DFT results

Q: What does r2SCAN give for hexagonal Ge3 Se1 Ti5 in P6₃/mcm?
A: The computed electronic band gap is 0.0 eV.

Task: estimate the r2SCAN result for orthorhombic Ag2 Cu4 Pt1 in Imm2 (+2.4% axial strain in the [100] direction).
Answer: d_max from Ag to its first coordination shell 3.000 angstrom and mean transverse strain ε_trans -1.001 %

Task: estimate the PET-OMat-S (machine-learned potential) result for trigonal Cs1 Cu2 P1 Rb1 Sb1 in P3̄m1.
Answer: volume 30 Å³ per atom

Task: estimate the r2SCAN result for WAg2Ni2 in C2/m.
Answer: density of states within about 0.2 eV of the Fermi energy 0.371 states/eV per atom

Q: What does PET-MAD-S 1.6 (machine-learned potential) give for WMoRu5Ag in Amm2 (+2.4% biaxial strain in the (001) plane)?
A: The strain energy E_s is 21.15 meV atom⁻¹ and the mean biaxial stress (tension positive) is 9.781 GPa.

Task: estimate the DD-PBE0 result for hexagonal N in P6₃/mmc (P = 1.5 GPa).
Answer: threshold energy for strong absorption (10 per micrometer) 14.01 eV, reflectance at 589 nm 2.054 %, index of refraction at 589 nm 1.335, extinction coefficient k at 589 nm 0.000, index of refraction at 193 nm 1.367 and extinction coefficient k at 193 nm 0.000
In the lab, N2 (solid) at ambient pressure shows a refractive index of 1.22 (4 K).

Q: What does r2SCAN give for orthorhombic Cd7 Cu1 in Cmmm?
A: The volume is 21 Å³ per atom.

Q: What does LDA give for W6CoPtNi4 in Amm2 (-4.5% biaxial strain in the (100) plane, other dimensions held)?
A: The density of states within about 0.4 eV of the Fermi energy is 0.741 states/eV per atom.

Task: estimate the PET-MAD-S 1.6 (machine-learned potential) result for Ge5S2SeTe2 in I4mm.
Answer: volume 24 Å³ per atom

Q: What does AM05 give for Ca2CrN3 in P-1?
A: The computed electronic band gap is 0.7 eV.

Q: What does MACE-MPA-0 (machine-learned potential) give for cubic Ag2 Ga1 Zr1 in Fm3̄m (remark: without LO-TO splitting)?
A: The highest-frequency Γ mode without LO–TO splitting is 173 cm^-1.

Q: What does PBEsol give for TmMn2Ge2 in I4/mmm?
A: The cell parameter a is 3.881 angstrom, the c is 10.69 angstrom, the mass per unit volume is 8.750 g cm⁻³ and the average nearest-neighbor distance ⟨d_NN⟩ is 2.518 angstrom.
In the lab, it shows a = 3.954, c = 10.823 Å (polycrystal, 300 K, powder X-ray diffraction).